{"formula": "Y2Rh5P2", "sg": "P4/mmm", "xc": "HSE", "formation energy [eV per atom]": -1.24}
{"formula": "Sr4Cd5La", "sg": "P4/mmm", "xc": "HSE", "density of electronic states g(E) within roughly 0.2 eV on either side of the Fermi level [states/eV per atom]": 0.725}
{"formula": "Au2InSn", "sg": "P4/mmm", "xc": "GGA-PBEsol", "remark": "doubtful", "average electron speed at the Fermi level [10⁵ m/s]": 9.221}
{"formula": "Hf2Si3N5", "sg": "I4/mmm", "xc": "GGA-PBEsol", "formation energy [eV per atom]": -0.76}
{"formula": "Zr2InN", "sg": "P63/mmc", "case": "(0001)-plane biaxial strain: +0.8%", "xc": "SevenNet-0 (machine-learned potential)", "strain energy [meV per atom]": 0.708, "mean in-plane stress σ_∥ (positive = tensile) [GPa]": 0.803}
{"formula": "HgTe", "sg": "F-43m", "experimental value": "shear modulus 14.7 GPa, Young's modulus 39.4 GPa (290 K, Hill average from single-crystal stiffnesses), C11 54.8 GPa (zincblende, 290 K), C12 36.6 GPa (cubic), C44 21.1 GPa (single crystal), Poisson's ratio 0.35 (290 K, Hill average from single-crystal stiffnesses)", "xc": "GGA-PBEsol", "polycrystalline shear modulus in the Voigt-Reuss-Hill approximation [GPa]": 14.34, "Hill-averaged Young's modulus [GPa]": 38.64, "elastic stiffness coefficient c11 [GPa]": 52.95, "elastic stiffness coefficient c12 [GPa]": 36.82, "elastic stiffness coefficient c44 [GPa]": 21.07, "VRH Poisson's ratio": 0.347}
{"formula": "KSbF6", "sg": "R-3", "xc": "N12", "lowest q = 0 optical phonon frequency ν_opt (minus sign if imaginary) [1/cm]": 38.17, "average high-frequency dielectric constant": 1.917, "zero-frequency electronic refractive index (directional average)": 1.384, "n_e − n_o": 0.010}
{"formula": "Ir5Au", "sg": "Cmmm", "xc": "GGA-PBEsol", "density of electronic states g(E) within roughly 0.2 eV on either side of the Fermi level [states/eV per atom]": 1.265}
{"formula": "HgZn4SeTe4", "sg": "Cm", "case": "at 4.5 gigapascals", "xc": "CAM-B3LYP", "computed band gap E_g [eV]": 4.52}
{"formula": "La6Bi3PSe2", "sg": "C2/m", "xc": "r²SCAN", "mass per unit volume [g/cc]": 7.036, "average nearest-neighbor distance [Å]": 3.119, "unit-cell parameter a [Å]": 19.66, "unit cell dimension b [Å]": 4.506, "c lattice constant [Å]": 9.030, "cell angle beta (conventional cell) [degrees]": 103.2}
{"formula": "V2CoNiSi2", "sg": "P-4m2", "case": "-0.5% biaxial strain in the (001) plane", "xc": "MACE-MPA-0 (machine-learned potential)", "volume [Å³/atom]": 13.6}
{"formula": "orthorhombic WO3", "sg": "Pbcn", "experimental value": "WO3 (P21/c): smallest direct gap 3.5 eV (direct optical gap, photoelectrochemical)", "xc": "r²SCANh", "computed min. direct gap [eV]": 2.622}
{"formula": "C28H16N2", "sg": "C2/c", "case": "at 6 gigapascals", "experimental value": "C28H16N2 (C2/c) at ambient pressure: volume 10.38 Å³/atom (190 K, diffraction)", "xc": "HSE06+D3", "volume [Å³/atom]": 8.1}
{"formula": "Hg3RbK2Bi2", "sg": "P3m1", "xc": "r²SCAN", "volume [Å³/atom]": 36.6}
{"formula": "HfMnCoRh", "sg": "F-43m", "xc": "WC", "density of electronic states g(E) within roughly 0.2 eV on either side of the Fermi level [states/eV per atom]": 0.490, "average electron speed at the Fermi level [10⁵ m/s]": 3.293, "spin polarization around the Fermi energy [%]": 29.48, "maximum atom-resolved spin moment [μ_B]": 3.599}
{"formula": "SrCu2O4", "sg": "I41/a", "xc": "r²SCAN", "unit-cell parameter a [Å]": 5.962, "c lattice constant [Å]": 9.498, "mass per unit volume [g/cc]": 5.483, "average nearest-neighbor distance [Å]": 1.940, "minimum first-shell distance around Sr [Å]": 2.543, "largest Sr–ligand distance in the first coordination shell [Å]": 2.604}
{"formula": "TiZrVTe6", "sg": "Cm", "xc": "rVV10", "computed band gap E_g [eV]": 0.00}
{"formula": "TiMoTaC3", "sg": "C2/m", "xc": "TPSS", "density of electronic states g(E) within roughly 0.4 eV on either side of the Fermi level [states/eV per atom]": 0.393}
{"formula": "In3Ga3N2As4", "sg": "P3m1", "xc": "LDA", "formation energy [eV per atom]": -0.13}
{"formula": "VCu3", "sg": "Fm-3m", "xc": "GGA-PBEsol", "density of electronic states g(E) within roughly 0.2 eV on either side of the Fermi level [states/eV per atom]": 0.547, "average electron speed at the Fermi level [10⁵ m/s]": 2.786, "polycrystalline shear modulus in the Voigt-Reuss-Hill approximation [GPa]": 59.90, "Hill-averaged Young's modulus [GPa]": 162.0, "elastic stiffness coefficient c11 [GPa]": 202.8, "elastic stiffness coefficient c12 [GPa]": 172.9}
{"formula": "Na2NiS2", "sg": "Ibam", "xc": "PET-OMat-S (machine-learned potential)", "remark": "not the ground state", "volume [Å³/atom]": 19.9}
{"formula": "Nb3Ga4", "sg": "Immm", "xc": "r²SCAN", "density of electronic states g(E) within roughly 0.2 eV on either side of the Fermi level [states/eV per atom]": 0.423, "polycrystalline shear modulus in the Voigt-Reuss-Hill approximation [GPa]": 72.70, "Hill-averaged Young's modulus [GPa]": 188.6, "VRH Poisson's ratio": 0.297, "longitudinal sound velocity v_l (polycrystalline) [km/s]": 5.582, "polycrystalline shear wave velocity [km/s]": 2.998}
{"formula": "Bi2Ge2O7", "sg": "Fd-3m", "xc": "DD-r²SCANH", "computed min. direct gap [eV]": 4.902}
{"formula": "TaNbPd", "sg": "P4/nmm", "xc": "LAK", "volume [Å³/atom]": 17.8}
{"formula": "C4H5BrClN3", "sg": "P-1", "xc": "HLE17", "remark": "doubtful", "hole effective mass (harmonic mean over directions) [mₑ]": 2.380}
{"formula": "Rh5GaAs", "sg": "P4/mmm", "xc": "GGA-PBEsol", "formation energy [eV per atom]": -0.26}
{"formula": "RhCo4Ga5", "sg": "P4/mmm", "case": "uniaxial strain ∥ [001]: +1%", "xc": "GGA-PBEsol", "average Poisson strain [%]": -0.406}
{"formula": "HfZr3S3Se5", "sg": "Cm", "xc": "rev-vdW-DF2", "volume [Å³/atom]": 24.2}
{"formula": "Ru3Pt2Ag", "sg": "Cm", "xc": "LDA", "remark": "doubtful: it includes the strain energy of another functional's geometry", "formation energy [eV per atom]": 0.18}
{"formula": "MoSiC2", "sg": "P-4m2", "case": "at 7.5 GPa", "xc": "GGA-PBEsol", "lowest q = 0 optical phonon frequency ν_opt (minus sign if imaginary) [1/cm]": 186.1}
{"formula": "alpha-TeO2", "sg": "P41212", "case": "+1% uniaxial strain along [001]", "experimental value": "unstrained TeO2 (P41212): volume 14.70 Å³/atom (diffraction)", "xc": "TM", "volume [Å³/atom]": 14.4}
{"formula": "Ni2Ag2In5Bi", "sg": "P3m1", "case": "(0001)-plane biaxial strain: -1.5%", "xc": "r²SCAN", "remark": "doubtful", "strain energy [meV per atom]": 3.782}